Calculated properties

Crystal & Space group & System & Theory & Remark & Result & experiment \\
\hline
CaIn4Zn2 & I4/mmm & - & HISS & - & density of states within about 0.2 eV of the Fermi level 0.260 states/eV per atom & - \\
Zr3V2Zn & No. 123 & - & HISS & not the ground state; doubtful: the run may have ended in a false, metastable or unconverged electronic or spin state & volume 19 Å³ per atom & - \\
LiBeP & No. 194 & - & LDA & - & volume 11 Å³ per atom & LiBeP (P4/nmm): volume = 13.15 Å³/atom (diffraction) \\
Ba2TiSnO6 & No. 225 & - & PBEsol & without LO-TO splitting & highest zone-center phonon 752 cm⁻¹ & - \\
In2Al5Sb4As3 & No. 160 & - & MACE-MPA-0 (machine-learned potential) & - & bulk modulus 53 GPa & - \\
RbHS & No. 63 & at 3 GPa, started as Ama2 & r²SCAN & - & static dielectric constant 6 & - \\
Hf2ZrTi3N6 & No. 12 & +1.6% uniaxial strain along [100] & r²SCAN & - & lowest optical phonon at the zone centre (negative if imaginary) 64.39 cm⁻¹ & - \\
MgSnF6 & No. 149 & - & r²SCAN+D3(BJ) & - & static dielectric constant 5 & - \\
NiGaSb & No. 166 & - & PBEsol & - & volume 18 Å³ per atom & - \\
CaCl2-type PtO2 & - & -4.5% uniaxial strain along [001], other dimensions held & r²SCAN & without LO-TO splitting & highest zone-center phonon 744 cm⁻¹ & unstrained PtO2 (α, P-3m1): highest zone-centre phonon = 560 cm⁻¹ (Eg, highest of Raman-active modes only, Raman scattering) \\
In2Al3As5 & No. 44 & - & HISS & - & computed smallest direct gap 2.137 eV & - \\
YSc4InN6 & No. 164 & - & PBEsol & doubtful: the gap is so narrow that the bands may be inverted & electron effective mass 0.31 electron masses & - \\
Si3CO8 & No. 5 & - & HSE06+BSE & - & binding energy of the lowest direct exciton 1.034 eV; refractive index at 589 nm with excitons 1.640 & - \\
RbKBr2F2 & No. 63 & - & PBEsol & - & formation energy -1.9 eV per atom & - \\
LuWN3 & No. 40 & - & r²SCAN+rVV10 & doubtful: it includes the strain energy of another functional's geometry & formation energy -1.2 eV per atom & - \\
α-As2Te3 & C2/m & +2% biaxial strain in the (001) plane & PET-MAD-S 1.6+D3(BJ) (machine-learned potential) & - & volume 30 Å³ per atom & unstrained As2Te3 (C2/m): volume = 28.47 Å³/atom (diffraction) \\